When orthorhombic ordered In0.75Al0.25P0.75As0.25 (Amm2) is calculated with CHGNet 0.3.0 (machine-learned potential), the cell volume per atom is 25.5 A^3/atom.
We ran HSE12+SOC on hexagonal Ga4ScLa (P6/mmm) and found that its cell volume per atom is 20.3 A^3/atom.
We ran LAK on tetragonal SnSr2BaO (P4/mmm) and found that its cell volume per atom is 30.2 A^3/atom.
We ran r2SCAN meta-GGA on cubic Ir7Nb (Fm-3m) and found that its cell volume per atom is 14.5 A^3/atom.
We ran PET-OMat-S (machine-learned potential) on inverse Heusler CoFe2Si (F-43m) (-0.75% biaxial strain in the (001) plane) and found that its cell volume per atom is 11.0 A^3/atom.
When tetragonal AgRbBr2 (P4/nmm) is calculated with r²SCAN+D3(BJ)-ATM, the cell volume per atom is 33.5 A^3/atom.
We ran DFT (PBEsol) on monoclinic VTaSi2 (P2/m) and found that its cell volume per atom is 14.1 A^3/atom.
When rhombohedral AlCdSbSe (R3m) (-1% biaxial strain in the (0001) plane) is calculated with optB88-vdW, the cell volume per atom is 29.6 A^3/atom.
When monoclinic lead titanate (C2/m) is calculated with N12, the cell volume per atom is 13.7 A^3/atom. When PbTiO3 (P4mm) is measured, the volume is 12.66 Å³/atom (90 K, diffraction).
When trigonal Sn6STe5 (P-3m1) is calculated with DFT-LDA, the cell volume per atom is 29.1 A^3/atom.
We ran PET-OMAD-S (machine-learned potential) on cubic Pb3P4 (P-43m) and found that its cell volume per atom is 25.8 A^3/atom.
When tetragonal Al3AgNiPt (P4mm) is calculated with PET-OMat-S (machine-learned potential), the cell volume per atom is 14.5 A^3/atom.
We ran r2SCAN meta-GGA on tetragonal Co4TiGe3 (I4/mmm) (remark: doubtful) and found that its cell volume per atom is 12.2 A^3/atom.
We ran r2SCAN meta-GGA on tetragonal ordered GaSb0.375As0.625 (I-4m2) and found that its cell volume per atom is 25.0 A^3/atom.
We ran DFT (PBEsol) on Mg3YZn4 (P4/mmm) and found that its cell volume per atom is 18.3 A^3/atom.
When Sr4OSe3 (P4/mmm) is calculated with r2SCAN meta-GGA, the cell volume per atom is 28.0 A^3/atom.
When tetragonal Mo5Lu (P4/mmm) (-0.5% uniaxial strain along [100]) is calculated with HSE12+SOC, the cell volume per atom is 16.8 A^3/atom.
We ran r2SCAN meta-GGA on CuAl2O4 (Fd-3m) (remark: doubtful: the cell's symmetry or starting geometry may have kept it from a lower structure) and found that its cell volume per atom is 9.4 A^3/atom. As measured, it has a volume of 9.40 Å³/atom (diffraction).
We ran MACE-MPA-0 (machine-learned potential) on CaGaN (P4/nmm) and found that its cell volume per atom is 16.1 A^3/atom. In the lab, it shows a volume of 16.05 Å³/atom (diffraction).
We ran r²SCAN+D3(BJ) on GaAl3N3P (Amm2) (at 6 GPa) and found that its cell volume per atom is 12.3 A^3/atom.
We ran optPBE-vdW on PbCd3Se3Te (Pmm2) (-3% biaxial strain in the (010) plane) and found that its cell volume per atom is 33.6 A^3/atom.
We ran DFT (PBEsol) on half-Heusler RuNbSb (F-43m) and found that its cell volume per atom is 19.2 A^3/atom.
When hexagonal CuAuCa2P2 (P-6m2) (-0.5% biaxial strain in the (10-10) plane) is calculated with SevenNet-0 (machine-learned potential), the cell volume per atom is 19.9 A^3/atom.
When Cu2VS4 (P-42m) is calculated with SCAN+rVV10, the cell volume per atom is 20.2 A^3/atom.
We ran WC on 4H-ZnS (P63mc) (+0.8% uniaxial strain along [0001]) and found that its cell volume per atom is 19.1 A^3/atom. Experimentally, unstrained ZnS (4-layer polytype, P63mc) has a volume of 19.81 Å³/atom (diffraction).
When orthorhombic Ga4PNSb2 (Pmm2) is calculated with SevenNet-0 (machine-learned potential) (remark: doubtful: it relaxed to a cell whose proportions differ from the given one's by over 8%), the cell volume per atom is 22.5 A^3/atom.
When CdSn (Pm-3m) is calculated with PET-MAD-S 1.6 (machine-learned potential), the cell volume per atom is 24.6 A^3/atom.
We ran MACE-MPA-0 (machine-learned potential) on monoclinic ordered Sn0.125Ge0.125Si0.75 (Cm) and found that its cell volume per atom is 22.4 A^3/atom.
When tetragonal Sn2Ag5 (P4/mmm) is calculated with DFT (PBEsol), the cell volume per atom is 19.8 A^3/atom.
When monoclinic Ga2CuAgTe3S (Cm) (+3% biaxial strain in the (001) plane) is calculated with PET-MAD-S 1.6+D3(BJ) (machine-learned potential), the cell volume per atom is 26.6 A^3/atom.
We ran r²SCAN-L on cubic vanadium (Pm-3n) and found that its cell volume per atom is 13.6 A^3/atom. Measurements on V (Im-3m) find a volume of 13.86 Å³/atom (diffraction).
We ran TM on tetragonal Ir2BaSi2 (I4/mmm) and found that its cell volume per atom is 19.6 A^3/atom.